Computed values

NiBaH₃ (space group No. 221) was studied in r²SCAN, where its maximum magnetic moment on an individual atom equals 0.14 μ_B, its μ_0M_s equals 0.04 T, its abs((N_↑ − N_↓)/(N_↑ + N_↓)) at E_F equals 8 % and its magnetic energy difference ΔE = E_other − E_FM (lowest-energy other order) equals 31 meV per magnetic atom. As measured, FeOF (rutile, P42/mnm) has a density of 4.55 g/cm³ (single crystal, X-ray density, X-ray cell). FeOF (space group No. 33) was studied in r²SCAN+rVV10, where its density equals 4.80 g/cm³, its energy above the convex hull of competing phases equals 45 meV/atom and its cohesive energy (E_coh) equals 4.99 eV/atom. Within HSE, NO₂Br (space group No. 59) is found to have a calculated minimum direct band gap of 3.73 eV. Experimentally, GeAs (C2/m) has a density of 5.37 g/cm³ (SiAs type, directly measured density). Within r²SCAN, GeAs (space group No. 12) is found to have a density of 4.92 g/cm³, an energy above the convex hull of competing phases of -13 meV/atom and a cohesive energy (E_coh) of 3.44 eV/atom. Within r²SCANh, Cu₃BS₃ (space group No. 36) is found to have an atomic volume of 14.5 Å³/atom. Within r²SCAN, V₂CuAg₂BaO₈ (space group No. 2) is found to have an atomic volume of 13.7 Å³/atom. When FeCl3 (BiI3 type, R-3) is measured, the formation enthalpy is -95.46 kcal/mol, or -1.035 eV/atom (298 K). Within r²SCAN+U+rVV10, FeCl3 (space group Pnnm) is found to have a formation energy from the elements of -1.01 eV/atom. Within r²SCAN, MgHfPt2 (space group Fm-3m) is found to have a net magnetization of 0.00 Bohr magnetons per atom. ThBaO₃ (space group No. 167) was studied in r²SCAN, where its net magnetization equals 0.00 Bohr magnetons per atom. WTaMnO₆ (space group No. 102) was studied in r²SCAN+U, where its net magnetization equals 0.00 Bohr magnetons per atom. MnNi4P (space group Pmn21) was studied in r²SCAN, where its density equals 7.85 g/cm³, its energy above the convex hull of competing phases equals 80 meV/atom, its cohesive energy (E_coh) equals 4.53 eV/atom and its electronic density of states at the Fermi level N(E_F) equals 0.71 per eV per atom. Within r²SCAN+rVV10, SbAsF₈ (space group No. 11) is found to have a formation energy from the elements of -2.39 eV/atom. BePt (space group No. 198) was studied in r²SCAN, where its density equals 14.34 g/cm³, its energy above the convex hull of competing phases equals 111 meV/atom, its cohesive energy (E_coh) equals 5.39 eV/atom and its electronic density of states at the Fermi level N(E_F) equals 0.28 per eV per atom. Pt₂ThGe₂ (space group No. 129) (spin polarisation off) was studied in r²SCAN, where its atomic volume equals 19.1 Å³/atom. NaCu3S2 (space group P21/m) was studied in r²SCAN, where its net magnetization equals 0.00 Bohr magnetons per atom. AlIr₄Mn₂Sb (space group No. 123) was studied in r²SCAN, where its formation energy from the elements equals -0.47 eV/atom. NbMg₂N₃ (space group No. 36) was studied in HSE, where its calculated minimum direct band gap equals 3.96 eV. Within r²SCAN, SrLuMn4P4 (space group P4/mmm) is found to have a formation energy from the elements of -0.90 eV/atom. Within r²SCAN+U, VMn₂F₆ (space group No. 162) is found to have a formation energy from the elements of -2.93 eV/atom. Cd₂Si₇P₇Te₂ (space group No. 147) was studied in r²SCAN+rVV10, where its atomic volume equals 24.0 Å³/atom. Experimentally, AlLiGeO4 (R-3) has a volume of 11.98 Å³/atom (diffraction). Within r²SCAN, AlLiGeO₄ (space group No. 82) is found to have an atomic volume of 12.1 Å³/atom. Within r²SCAN, ScB₃C (space group No. 65) is found to have a formation energy from the elements of -0.15 eV/atom. Within GGA-PBE, TiLaO₃ (space group No. 167) is found to have a formation energy from the elements of -3.19 eV/atom. Within G0W0 from r²SCAN, SnCdSeCl₂ (space group No. 63) is found to have a calculated difference between the direct and fundamental G0W0 band gaps without excitonic effects of 0.03 eV.